Calculated properties

* Pb2SiGeC2 (P3m1, No. 156): DFT-LDA DOS within ~0.4 eV of E_F 0.251 states/eV per atom, ω_max(Γ) of the simulation cell 680.6 cm^-1
* Pb5S3Se2 (R-3m, No. 166), -4.5% uniaxial strain along [0001]: CAM-B3LYP calculated minimum direct band gap 3.118 eV, total energy per atom referenced to zero strain 10.41 meV per atom, uniaxial tensile stress (negative in compression) -2.490 GPa
* InGaAl2Sb4 (P-42m, No. 111): GGA-PBEsol (remark: without LO-TO splitting) maximum zone-center phonon frequency (no LO-TO splitting) 315 cm^-1
* In3Al2P2As3 (R3m, No. 160): HSE calculated minimum direct band gap 1.383 eV, harmonic mean of the directional hole effective masses 0.197 m₀
* HfRuAl2 (F-43m, No. 216): rSCAN calculated energy band gap 0.25 eV
* KNa4CuO2Se (P4/mmm, No. 123), +1.5% uniaxial strain along [001]: r²SCAN+rVV10 volume per atom 20.6 Å3/atom
* ZnTlAlSe3Te (P1, No. 1): GGA-PBEsol electron effective mass 0.08 m₀
* Ba2BiNbO6 (R-3, No. 148), -1% biaxial strain in the (0001) plane: r²SCAN+D3(BJ)-ATM (remark: without LO-TO splitting) maximum zone-center phonon frequency (no LO-TO splitting) 771 cm^-1
* TiNi3Li2 (P4/mmm): GGA-PBEsol lowest zone-center optical phonon frequency (negative if imaginary) 120.2 cm^-1
* W2VSi6 (Fmmm, No. 69): GGA-PBEsol Debye temperature from elastic constants 637.7 K
* InBiO3 (R-3, No. 148): LAK calculated energy band gap 2.33 eV
* Cs3RbCu2As2 (Pm, No. 6): GGA-PBEsol (remark: doubtful) mean clamped-ion dielectric constant 7.240, static refractive index n(0) averaged over directions 2.691
* Ag3Au3TaNbS8 (C222, No. 21): GGA-PBEsol volume per atom 25.6 Å3/atom
* Zn2InGa3O8 (R-3m): GGA-PBEsol (remark: without LO-TO splitting) maximum zone-center phonon frequency (no LO-TO splitting) 650 cm^-1
* Ta4WRe (P4/mmm, No. 123): r²SCAN lowest zone-center optical phonon frequency (negative if imaginary) 73.15 cm^-1
* BaAu2SnTe4 (I222, No. 23): rev-vdW-DF2 volume per atom 35.2 Å3/atom
* L12 VPd3: SCAN+rVV10 (remark: not the ground state) DOS within ~0.2 eV of E_F 1.164 states/eV per atom, average v_F 2.423 10⁵ m/s, DOS spin polarization near E_F 81.99 %, largest on-site spin moment 1.606 μ_B
* ZrTiPd (P4/nmm, No. 129), +1.6% biaxial strain in the (001) plane: r²SCAN calculated energy band gap 0.00 eV
* GeO (P213): HSE calculated energy band gap 3.58 eV
* InAl2P3 (Imm2, No. 44), +2.4% biaxial strain in the (001) plane: GGA-PBEsol lattice constant a 4.050 Å, lattice parameter b 12.15 Å, lattice parameter c 5.451 Å, calculated density 3.240 g/cm^3, mean distance to the closest neighbouring atom 2.406 Å, smallest first-neighbour distance of indium 2.533 Å
* Mg2Ge4S3Se3 (Cm, No. 8): HISS calculated energy band gap 1.49 eV
* Ba2Cu (P-3m1): HSE (remark: without LO-TO splitting) maximum zone-center phonon frequency (no LO-TO splitting) 104 cm^-1
* GaPSiSe (P3m1, No. 156): PET-OMat-S+D3(BJ) (machine-learned potential) incompressibility 38 GPa
* HfPd5 (Cmmm): HSE12s DOS within ~0.2 eV of E_F 0.236 states/eV per atom
* LaYZnAl (Imm2, No. 44): HSE calculated energy band gap 0.00 eV
* VAu (P4/nmm, No. 129), at 16 GPa: HSE12s net magnetization 0.74 μ_B/atom
* IrGe2 (I4/mcm, No. 140): GGA-PBEsol incompressibility 175 GPa
* LiCuGa2Se4 (I-42m, No. 121): HSE E_f -0.82 eV atom⁻¹
* RbCl (P6_3/mmc, No. 194): r²SCAN E_f -2.19 eV atom⁻¹ [experimental value: RbCl (Fm-3m): formation enthalpy -430.5 kJ/mol (298 K, thermochemical table)]
* In3GaSb4 (P-4m2): HSEsol volume per atom 32.4 Å3/atom
* zinc-blende CoN, -4.5% uniaxial strain along [110]: r²SCAN (remark: without LO-TO splitting) maximum zone-center phonon frequency (no LO-TO splitting) 658 cm^-1
* Mg2PN3 (Cmc21), +2% biaxial strain in the (100) plane: TM calculated minimum direct band gap 4.339 eV